Calculated properties

tetragonal PbHg2ZnTe4 [I-4] was studied in PBEsol, where its volume equals 35.5 Å³/atom.
Within PET-OMat-S (machine-learned potential), tetragonal U3Si [I4/mcm] is found to have a volume of 19.1 Å³/atom. As measured, it has a volume of 19.77 Å³/atom (diffraction).
Within r2SCAN, rhombohedral ordered AlAs0.8Sb0.2 [R-3m] is found to have a volume of 19.3 Å³/atom.
orthorhombic Bi [Pnma] (at 2 GPa) was studied in LDA, where its volume equals 31.3 Å³/atom. In the lab, Bi (R-3m) at ambient pressure shows a volume of 34.99 Å³/atom (4 K, diffraction).
Within r2SCAN, rhombohedral In2Ga5P7 [R3m] (+1.5% uniaxial strain along [0001]) is found to have a volume of 22.0 Å³/atom.
rhombohedral Ag3NO3Se [R3c] (+1.5% uniaxial strain along [1-100]) was studied in PBEsol, where its volume equals 14.7 Å³/atom.
cubic PtFe15 [Pm-3m] (-1% uniaxial strain along [001]) was studied in PBEsol, where its volume equals 11.3 Å³/atom.
Within SevenNet-l3i5 (machine-learned potential), CsKNaP [P-3m1] is found to have a volume of 35.0 Å³/atom.
monoclinic Be2Zn2TeS3 [Cm] was studied in r2SCAN, where its volume equals 19.1 Å³/atom.
Cd3ZnS2Te2 [Pmm2] was studied in r2SCAN, where its volume equals 28.4 Å³/atom.
tetragonal Co3Ni [I4/mmm] (at 2 GPa) was studied in CHGNet 0.3.0 (machine-learned potential), where its volume equals 10.7 Å³/atom.
monoclinic Sr2FeCuO4 [C2/m] was studied in r2SCAN, where its volume equals 15.1 Å³/atom.
Within MACE-MPA-0 (machine-learned potential), orthorhombic Co6Pd2Sn3Sb [Pmm2] is found to have a volume of 16.4 Å³/atom.
Within SevenNet-0+D3(BJ) (machine-learned potential), monoclinic K2LaYO4 [P2/m] is found to have a volume of 17.2 Å³/atom.
Within LDA, tetragonal MoCuAl2 [P4/mmm] (-2.4% biaxial strain in the (100) plane) is found to have a volume of 13.2 Å³/atom.
cubic BaBiN3 [Pm-3m] was studied in WC, where its volume equals 16.8 Å³/atom.
Within LDA, cubic Lu3SnC [Pm-3m] is found to have a volume of 19.8 Å³/atom.
PbMgSSe [R-3m] was studied in HSE06, where its volume equals 23.3 Å³/atom.
monoclinic Ti3NbAl8 [Cm] (+2% uniaxial strain along [010]) was studied in PBEsol, where its volume equals 15.8 Å³/atom.
cubic FeZn12 [Im-3] was studied in r2SCAN, where its volume equals 14.5 Å³/atom.
trigonal V6Pb2O [P-3m1] was studied in PBEsol, where its volume equals 14.3 Å³/atom.
orthorhombic Mo3PbO8 [Immm] was studied in r2SCAN, where its volume equals 12.6 Å³/atom.
trigonal CaLaCu2Pb2 [P-3m1] was studied in LDA, where its volume equals 22.8 Å³/atom.
tetragonal FeBr4 [I-42m] was studied in rVV10, where its volume equals 29.8 Å³/atom.